Simulation summary

## Mg5CdPb6O12 in I4mm
r2SCAN+rVV10 results
calculated energy gap: 1.60 eV

## SnSi2Ge3(010) surface in Cm, 8.1 Å film, hydrogen-capped
HSE06 results
calculated energy gap: 1.83 eV

## GeSiO4 in P-421m, (001) surface, 11.2 Å film
HSE06 results
calculated energy gap: 2.77 eV

## ordered InP0.8As0.2(100) surface in Imm2, 6.4 Å film
PBEsol results
calculated energy gap: 0.66 eV

## vacancy-ordered double perovskite Cs2PtI6(111) surface, 6.5 Å film
HSE06@PBE results
calculated energy gap: 1.81 eV
measured: bulk Cs2PtI6 (Fm-3m): optical gap = 1.3 eV (powder, UV-vis-NIR with integrating sphere)

## PtF4(110) surface in Fdd2, 10.1 Å film
AM05 results
calculated energy gap: 0.00 eV

## LiH2OBr in Cmcm
PBEsol results
calculated energy gap: 4.48 eV

## rock-salt PbTe in Fm-3m
PBEsol results
calculated energy gap: 0.59 eV
measured: band gap = 0.32 eV (rock salt, 300 K)

## Si2COS(010) surface in Cc, 9.3 Å film
PBE results
calculated energy gap: 2.05 eV

## gamma-InSe, atomically thin sheet, 3 layers
r2SCAN+D3(BJ) results
calculated energy gap: 1.26 eV
measured: InSe (rhombohedral gamma, R3m): band gap = 1.34 eV (few layers, 12 nm, photoluminescence)

## SnGeSTe in R3m
HSE06 results
calculated energy gap: 0.39 eV

## ordered Cs0.5Na0.5F(11-20) surface in R-3m, 7.6 Å film
HSEsol results
calculated energy gap: 6.26 eV